Simulation summary

ordered InSe₀.₅S₀.₅ in Cm, 2D sheet, 1 layer thick | PBE+D3(BJ) | mean nearest-neighbour distance: 2.583 Å | vertical distance between the top and bottom atoms: 5.455 Å | lattice parameter a: 3.954 Å | length of lattice vector b: 13.67 Å
CsCdBr₃ in P6₃/mmc | PBEsol | V/N: 33.7 A^3/atom; vs lab value: CsCdBr3 (P63mc): volume 34.87 Å³/atom (293 K, diffraction)
ScGaAl₂P₄ in Pm | PBEsol | V/N: 21.5 A^3/atom
RhPt(101) in P4/mmm, 15.8 Å thick film | LDA | D(E) averaged from about 0.2 eV below to about 0.2 eV above EF: 1.906 states/eV per atom
MnFePd₃Ni₃ in P-4m2 | PBEsol | lattice parameter a: 3.679 Å | c-axis lattice parameter: 7.404 Å
HfZrTa2Se8, sheet | LDA (remark: doubtful: it includes the strain energy of another functional's geometry) | alloy formation energy referenced to the corresponding HfTaSe₄ and ZrTaSe₄ sheets: 0.038 meV/atom
ordered W₀.₅Mo₀.₅Se₂ in Pmmn, 2D sheet, layer count 2 | HSE06@PBE | electron affinity χ: 3.50 eV
rutile GeO₂(100), 11.1 Å thick film | rSCAN (remark: doubtful: it includes the strain energy of another functional's geometry) | surface energy γ: 1.25 J/m^2